DFT results

formula	symmetry	case	measured	theory	remark	result
TaNbAl₆	C2/m, monoclinic	neutral missing Al atom (v_Al) (next to 8 Al, 3 Nb and 1 Ta), 24-atom cell, from the pure elements	-	PET-OMat-S (machine-learned potential)	-	defect formation energy 2.20 eV
In₂NP	Pmc2₁, orthorhombic	(110) surface plane, 13.3 Å film	-	PBEsol	-	calculated minimum direct band gap 0.556 eV
Pt₂GeSi	Pmc2₁, orthorhombic	(010) surface plane, 18.0 Å film	-	PBEsol	-	electron work function 4.71 eV
Mg3ZnO4	P21/m	P substituting for O (next to 3 Mg and 3 Zn), 1 in 16	-	PBE	-	calculated largest gap near EF 1.347 eV; calculated HOMO-LUMO gap 0.000 eV
cubic NbC	-	(001) surface plane, 9.0 Å film	NbC (Fm-3m): mean surface energy 2.35 J/m²	PBEsol	doubtful: it includes the strain energy of another functional's geometry	surface energy 1.71 J/m2
W3Ge2Si4	Fmm2	(100) surface, 6.9 Å film	-	PBEsol	-	average nearest-neighbor distance ⟨dNN⟩ 2.540 Å; slab thickness between the outermost nuclei 5.031 Å; minimum atomic pair distance r_min 2.474 Å
MgCdZn₂O₄	P3m1, trigonal	neutral Zn-on-Cd antisite (Zn_Cd), 32-atom cell, from the pure elements	-	PET-OMat-S (machine-learned potential)	-	defect formation energy -1.03 eV
HfSnGe₂O₈	Cmm2, orthorhombic	neutral Hf-on-Ge antisite (Hf_Ge) (site 2 of 2), 24-atom cell, from the pure elements	-	MACE-MPA-0 (machine-learned potential)	-	defect formation energy -5.60 eV
Ga₂AlN₃	Cmc2₁, orthorhombic	-	Ga2AlN3 (alloy, P63mc): band gap 4.09 eV (film, photoluminescence peak)	MS2	-	calculated largest gap near EF 2.743 eV; calculated HOMO-LUMO gap 2.743 eV
CdPtF₆	R3̄, rhombohedral	neutral missing F atom (v_F), 32-atom cell	-	r2SCAN	-	total spin moment per cell 1 μ_B; largest on-site spin moment 0.458 μ_B
Si₆CGe₅	P3m1, trigonal	Al incorporated on the Si sublattice (Al_Si) (site 6 of 6), 1 in 18	-	PBE	doubtful: it includes the strain energy of another functional's geometry	ΔE_sub 0.44 eV
orthorhombic PtSi	-	(010) surface plane, 9.1 Å film	-	PBE	-	near-Fermi-level density of states (DOS, window half-width ≈ 0.2 eV) 0.372 states/eV per atom
Mg	R3̄m, rhombohedral	(0001) surface plane, 13.0 Å film	Mg (P63/mmc): mean surface energy 0.79 J/m²	LDA	doubtful: it includes the strain energy of another functional's geometry	surface energy 0.63 J/m2
alpha-cristobalite-like CO₂	P4₁2₁2, tetragonal	(100) surface plane, 8.0 Å film	-	r2SCAN	-	ionisation energy 8.66 eV
SnGeO₄	-	thin (010)-oriented layer, about 7 Å thick (on the ordered crystal's own axes), with S for the outermost O	-	PBEsol	-	near-Fermi-level density of states (DOS, window half-width ≈ 0.2 eV) 0.067 states/eV per atom
CsO	Immm, orthorhombic	Cl incorporated on the O sublattice (Cl_O), 1 in 16	-	PW91	doubtful: it includes the strain energy of another functional's geometry	ΔE_sub -0.77 eV